First-principles data

When In3GaN4 (indium gallium nitride) in Pm (uniaxial strain ∥ [010]: +0.8%) is calculated with r²SCAN+D3(BJ), the calculated smallest direct gap is 0.389 eV.
We ran hybrid DFT (HSE06) on magnesium titanate (MgTiO3) in I4/mcm (in the unit cell of MgHfO3) and found that its calculated smallest direct gap is 3.443 eV. As measured, unstrained MgTiO3 (geikielite, R-3) has a band gap of 3.7 eV.
We ran HSEsol on a two-dimensional structure of hafnium nitride iodide (HfNI) (under an in-plane biaxial strain of +1%) and found that its calculated smallest direct gap is 2.950 eV.
When 2H-SiC in P63mc (+0.75% biaxial strain in the (0001) plane) is calculated with GW (G0W0@PBE), the calculated smallest direct gap is 4.853 eV. In the lab, unstrained SiC (3C, F-43m) shows a smallest direct gap of 5.8 eV (X5v-X1c critical point transition, assigned with band calculation, reflectivity).
When a two-dimensional structure of In2TeSe (in-plane uniaxial ε = +2%, ⊥ shortest lattice translation, other dimensions kept constant) is calculated with LDA (VWN), the calculated smallest direct gap is 0.987 eV.
We ran hybrid DFT (HSE06) on ReO3-type scandium fluoride and found that its calculated smallest direct gap is 9.191 eV.
We ran mBJ on Ba3Sn2 intermetallic in P4_32_12 (uniaxial strain ∥ [001]: -1.5%) and found that its calculated smallest direct gap is 0.816 eV.
We ran HSE06@PBE on Ga2TeSe in P-6m2 (at p = 4 GPa) (remark: doubtful: the step to a band edge, which was taken from another method's bands, may not hold here) and found that its calculated smallest direct gap is 0.868 eV. In experiments on GaTe0.5Se0.5 (alloy, monoclinic, C2/m), the band gap is 1.8 eV (nanostructure, photoluminescence).
We ran DFT (PBEsol) on YSc3AlN5 in Imm2 (+2.4% biaxial strain in the (010) plane, other dimensions held) and found that its calculated smallest direct gap is 0.610 eV.
We ran DFT (PBE) on germanium dioxide (GeO2) in C2/m and found that its calculated smallest direct gap is 1.581 eV. Experimentally, GeO2 (rutile, P42/mnm) has a band gap of 4.6 eV (single crystal, spectroscopic ellipsometry).
We ran HSE06@PBE on Sr2H3I in P-3m1 (uniaxial strain ∥ [1-100]: +1%) and found that its calculated smallest direct gap is 3.590 eV.
When BaCaHf2O6 in Pm (on the lattice of BaCaTi2O6) is calculated with DFT (r2SCAN), the calculated smallest direct gap is 4.359 eV.
When MgScAlO4 (magnesium scandium aluminum oxide) in R3m (at p = 8 GPa) is calculated with DFT (PBE), the calculated smallest direct gap is 4.723 eV.
When ScZnInO4 (scandium zinc indium oxide) in R3m (+1.5% equibiaxial strain in (0001)) is calculated with DFT (PBE), the calculated smallest direct gap is 1.854 eV.
We ran GW (G0W0@PBE) on PbFCl-type SrFBr (strained +5.4% in shear between [001] and [110]) and found that its calculated smallest direct gap is 7.580 eV.
When calcium titanate (CaTiO3) in P4mm is calculated with DFT (r2SCAN), the calculated smallest direct gap is 3.312 eV. In experiments on CaTiO3 (orthorhombic perovskite, Pnma), the smallest direct gap is 3.5 eV (Gamma-Gamma, approximate).
We ran DFT (PBEsol) on Cd3HgZn2Te6 in P3m1 (at 4.5 GPa) and found that its calculated smallest direct gap is 0.436 eV.
We ran GW (G0W0@PBE) on Ga4TeSe3 in P3m1 (uniaxial strain ∥ [0001]: -0.5%) and found that its calculated smallest direct gap is 1.099 eV.
We ran hybrid DFT (HSE06) on anatase TiO2 in I41/amd (+1% uniaxial strain along [110]) and found that its calculated smallest direct gap is 3.869 eV. When unstrained TiO2 (anatase, I41/amd) is measured, the smallest direct gap is 3.5 eV.
We ran DFT (PBE) on fergusonite lutetium tantalate in C2/c and found that its calculated smallest direct gap is 4.259 eV.
When sodium gallate (NaGaO2) in P6_3/mmc is calculated with DFT (PBE), the calculated smallest direct gap is 1.315 eV.
When a two-dimensional structure of Sb2STe2 (under an in-plane biaxial strain of +0.75%) is calculated with DFT (PBEsol), the calculated smallest direct gap is 0.829 eV.
We ran HSE06@PBE on zirconium(IV) nitride (Zr3N4) in Fd-3m and found that its calculated smallest direct gap is 1.950 eV. When Zr3N4 (cubic Th3P4 type, I-43d) is measured, the band gap is 1.6 eV (direct; spectroscopy combined with theory, soft X-ray spectroscopy).
When Y2InGaO6 (yttrium indium gallium oxide) in P-6m2 (at p = 6 GPa) is calculated with GW (G0W0@PBEsol), the calculated smallest direct gap is 4.181 eV.